First-principles data

## ordered Mg₀.₂₅Cd₀.₇₅O (P4̄3m, #215)
r²SCAN results
α_e: 0.663
polaron binding energy for electrons: 39 meV
electron polaron effective mass: 0.21 mₑ
mean polar LO phonon energy: 58 meV

## AlO(OH) (Pmn2₁, #31), temperature: 600 K
r²SCAN results
single-grain lattice thermal conductivity κ_l (a axis, 100 nm grain): 15 W/m·K
b-axis κ_ph within one 100 nm crystallite: 8.5 W/m·K
grain-interior phonon thermal conductivity parallel to c at 100 nm grain size: 9.2 W/m·K

## BaGaTeO₆ (P3̄1c, #163)
r²SCAN results
μ_O: 0.16 μ_B

## Zn₃Se₂S (Cc, #9)
r²SCAN results
remark: signs depend on the cell's orientation
electronic contribution to the Pockels coefficient r33: 2.20 pm/V
electronic contribution to the Pockels coefficient r11: -1.54 pm/V
electronic contribution to the Pockels coefficient r62: 1.54 pm/V
electronic contribution to the Pockels coefficient r21: 1.54 pm/V
electronic contribution to the Pockels coefficient r42: -1.10 pm/V
electronic contribution to the Pockels coefficient r51: -1.09 pm/V

## CsCa(CO₃)F (P6̄2m, #189)
r²SCAN results
V/N: 16.2 Å³/atom
observed: volume = 16.19 Å³/atom (293 K, diffraction)

## ordered AlSb₀.₅As₀.₅ (I4̄2d, #122)
r²SCAN results
dE_g/dT due to thermal expansion at 300 K: 0.04 meV/K
ΔE_g from zero-point lattice expansion: 9 meV
lattice-expansion term of the band-gap renormalisation at 300 K: 16 meV

## CdAlSbSe (R3m, #160), p-type transport
r2SCAN with spin–orbit coupling results
remark: The undoped crystal's own electrons and holes change the coefficient by 10 μV/K or more up to 10¹⁸ per cm³ at 900 K, and the second set's often at heavier doping and lower temperature too. Those values hang on the gap, and on giving electrons and holes the same relaxation time. r2SCAN usually makes a gap too narrow. HSE06 gives these bands a gap of 1.06 eV
thermopower at 300 K for a doping level of 1e+18 cm⁻³: 363 uV/K
thermopower at 300 K for a doping level of 1e+19 cm⁻³: 181 uV/K
thermopower at 300 K for a doping level of 1e+20 cm⁻³: 71 uV/K
thermopower at 300 K for a doping level of 1e+21 cm⁻³: 28 uV/K

## CuBSeS (Cc, #9), electron transport
HSE06 with spin–orbit coupling results
thermopower at 600 K for a doping level of 1e+18 cm⁻³: -475 uV/K
thermopower at 600 K for a doping level of 1e+19 cm⁻³: -281 uV/K
thermopower at 600 K for a doping level of 1e+20 cm⁻³: -121 uV/K